Simulation summary

[PBE+SOC] CsCl-type CsBr in Pm-3m, on the lattice of CsAu: calculated E_g^dir = 4.345 eV [measured: unstrained CsBr (Pm-3m): band gap = 7.3 eV]
[DFT-PBEsol] monoclinic Y3AlO6 in Cm, -1.2% biaxial strain in the (001) plane: calculated E_g^dir = 3.993 eV